Computed values

## MnNiCo$_2$Pd$_{12}$ (space group No. 139)
LDA (VWN) results
magnetic moment per atom: 0.73 μB per atom

## TlAlPAs (space group No. 160), Cd replacing Tl (next to 1 As and 3 P), 1 out of 8
DFT-LDA results
remark: doubtful
net μ$_{spin}$ per cell: 0.000 μ_B
largest atomic spin magnetic moment: 0.000 μ_B

## Zr4Co4Bi3Sb (space group P-43m)
PET-OMat-S (machine-learned potential) results
G$_H$: 72.27 GPa
E$_{VRH}$: 179.7 GPa
highest phonon frequency at q = 0 for the cell used in the calculation: 235.8 cm⁻¹
ΔE$_{mix}$ vs. F$\bar{4}$3m ZrCoBi and F$\bar{4}$3m ZrCoSb: 3.637 meV per atom
Hill-averaged Poisson ratio: 0.244
polycrystalline longitudinal sound velocity: 4.758 km/s

## GeSb2Se4, As substituting for Se (next to 3 Sb) in a sheet, under +2.4% of biaxial strain in its plane, 25% As
HSE06 hybrid DFT results
remark: doubtful
net μ$_{spin}$ per cell: 0.125 μ_B
largest atomic spin magnetic moment: 0.026 μ_B

## tribarium silicate (space group No. 140)
DFT (PBEsol) results
volume per atom: 16.2 A^3/atom
experiment: volume 16.62 Å³/atom (diffraction)

## Zn$_2$Sn$_2$As$_3$P (space group No. 5)
MACE-MPA-0+D3(BJ) (machine-learned potential) results
E$_{form}$: -0.16 eV per atom

## Pd3PtHg2Te6 (space group C2/m)
PW91 results
density of states within about 0.4 eV of the Fermi energy: 0.311 states/eV per atom
ΔE$_{mix}$ vs. P$\bar{3}$m1 Pt$_2$HgTe$_3$ and P$\bar{3}$m1 Pd$_2$HgTe$_3$: -0.193 meV per atom

## rock-salt lead selenide
DFT (PBEsol) results
volume per atom: 29.7 A^3/atom
experiment: volume 28.45 Å³/atom (120 K, diffraction)